DFT results

Formula  Symmetry  Case  Theory  Calculated band gap Eg [eV]  expt.
CuPt-ordered Ga2PAs  R3m  -  DFT (PBE)  0.7  Ga2PAs (alloy, F-43m): band gap = 2.0 eV (300 K)
HfNb2Mo3N6  P-6m2  P-6m2 ordered phase, 33% dissimilar pairs  DFT (PBEsol)  0.0  -
Ga3AlN4  P3m1  -  GW (G0W0@PBE)  3.3  Al0.25Ga0.75N (alloy): optical gap = 4.2 eV (film, nanostructure, 10 K, approximate absorption edge, waveguide layer in GaN quantum dot heterostructure, photoluminescence excitation)
beta-GaS  P63/mmc  -2.25% biaxial strain in the (0001) plane, other dimensions held  GW (G0W0@PBE)  2.4  unstrained GaS (P63/mmc): band gap = 2.53 eV
InGa3S4  P3m1  -  GW (G0W0@PBE)  2.2  -
PdCuAuAl  F-43m  external pressure of 5 GPa  DFT-LDA  0.0  -
LuOs3B2  P6/mmm  biaxially strained by +1.6% in the (10-10) plane  DFT (PBE)  0.0  unstrained LuOs3B2 (CaCu5 type, P6/mmm): band gap = 0 eV (a metal, no gap)
Ga4Al2P5As  Cm  -  DFT (PBE)  1.4  -
SnSi11  C2  -  DFT (PBE)  0.5  -
PbSbAsO6  P-31c  biaxially strained by -2.4% in the (0001) plane  r2SCAN+rVV10  2.9  -
Janus SnSSe  P3m1  +1% biaxial strain in the (0001) plane  PBE+D3(BJ)  0.7  SnSSe (alloy, P-3m1): band gap = 1.59 eV (nanostructure, diffuse reflectance)
LaMoP3  Ama2  external pressure of 4 GPa  HSE06 hybrid DFT  0.0  -
rock salt NaF  Fm-3m  -  HSE06@PBE  8.9  band gap = 12.0 eV (rock-salt, approximate)
AlBa2NbO6  P4/mmm  -  HSE06 hybrid DFT  1.6  -
MgZrO3  R3c  -  HSE06 hybrid DFT  6.4  -
CaTl2Si2  P4mm  +0.5% biaxial strain in the (110) plane  r2SCAN+D3(BJ)  0.0  -
Bi2S3  R-3m  -  optB88-vdW  0.5  Bi2S3 (orthorhombic, Pnma): band gap = 1.25 eV
Al2SeS  -  sheet, +1.5% biaxial strain in its plane  DFT (PBEsol)  1.9  -
Nb3MoS8  Cm  +2.4% biaxial strain in the (100) plane, other dimensions held  DFT (PBE)  0.0  -
Pb2SiGe3  Cm  -  DFT (PBE)  0.0  -
AlB3N4  P3m1  biaxially strained by -2% in the (11-20) plane  GW (G0W0@PBE)  5.0  -
TaW2CN2  P3m1  external pressure of 2 GPa  r2SCAN meta-GGA  0.0  -
NiAgCu2  P2  +4.5% biaxial strain in the (001) plane  DFT (PBEsol)  0.0  -
CuI  P3m1  biaxially strained by +1% in the (0001) plane  DFT-LDA  1.5  unstrained CuI (F-43m): band gap = 3.0 eV (approximate)